We ran mBEEF on Zn$_4$CaSi$_3$ [P4/mmm, No. 123] and found that its computed band gap is 0.00 eV. We ran HSE03 on Ga2BSb3 [P3m1] and found that its computed band gap is 0.00 eV. We ran HSE06 on HgBeZn2S2Se2 [P2] (+4.5% shear strain between [001] and [010]) and found that its computed band gap is 2.06 eV. We ran r2SCAN on RhAsSe [P2$_1$3, No. 198] and found that its computed band gap is 1.08 eV. Experiment gives Al0.5In0.5P (alloy, F-43m) a smallest direct gap of 2.61 eV (film, 6e+17 carriers per cm³, p-type cladding layer in laser structure, photoreflectance). When CuPt-ordered AlInP$_2$ (+2% uniaxial strain along [0001], other dimensions held) is calculated with PBEsol0, the computed band gap is 2.57 eV. We ran evGW@r²SCAN on BiMg$_2$N$_3$ [Cmc2$_1$, No. 36] and found that its computed band gap is 1.68 eV. When InIr$_5$ [P-62m, No. 189] is calculated with optB86b-vdW, the computed band gap is 0.00 eV. When HgNaCsF$_6$ [P312, No. 149] is calculated with PBEsol, the computed band gap is 0.00 eV. When Zn$_2$Ir$_3$La [P6/mmm, No. 191] is calculated with HSE06, the computed band gap is 0.00 eV. We ran MN15-L on dimagnesium tricarbide [C2/m, No. 12] (+3.6% uniaxial strain along [001]) and found that its computed band gap is 1.55 eV. When SnSiGe$_2$ [R3m, No. 160] (-1.5% biaxial strain in the (0001) plane) is calculated with PBEsol, the computed band gap is 0.00 eV. When ordered GeS$_{0.5}$Se$_{0.5}$Te [P3m1, No. 156] is calculated with HISS, the computed band gap is 0.00 eV. We ran r2SCAN on MgKRbH$_4$ [I4mm, No. 107] (at 15 GPa) and found that its computed band gap is 4.31 eV. When TlBiSe2 [R3m] is calculated with PBEsol, the computed band gap is 0.22 eV. We ran TASK on Li2PtO2 [Immm] and found that its computed band gap is 2.38 eV. When Al$_3$InAs$_4$ [I-42m, No. 121] is calculated with PBE0, the computed band gap is 2.77 eV. We ran HISS+SOC on Cu$_2$La$_6$SiGeSe$_{14}$ [P3, No. 143] and found that its computed band gap is 2.47 eV. In the lab, Ga2Te3 (sphalerite, F-43m) shows a band gap of 1.35 eV (298 K). When gallium sesquitelluride [P2$_1$/m, No. 11] is calculated with B3PW91, the computed band gap is 0.94 eV. When MoVC$_2$ [R3m, No. 160] (on the lattice of TiMoC2) is calculated with HSE06, the computed band gap is 0.00 eV. We ran HSE06+D3(BJ) on trigonal HfZrTiS₆ [No. 149] (lattice parameters set to HfZrTiSe₆ values) and found that its computed band gap is 1.56 eV. We ran MS0 on NbHf$_3$CN$_3$ [Pmmm, No. 47] and found that its computed band gap is 0.00 eV. Experimentally, unstrained Sb2O3 (Fd-3m) has an optical gap of 4.0 eV (roughly, for indirect transitions, at an unstated temperature, by optical measurements). We ran HSE06+D3(BJ) on diantimony trioxide [P2$_1$/c, No. 14] (-2.4% biaxial strain in the (010) plane) and found that its computed band gap is 3.30 eV. When Zn$_2$Cu$_2$MgSr [P-3m1, No. 164] (on the lattice of SrMgAu2Zn2) is calculated with HSE06, the computed band gap is 0.00 eV. When Mo$_2$TiNb [F-43m, No. 216] is calculated with mBEEF, the computed band gap is 0.00 eV.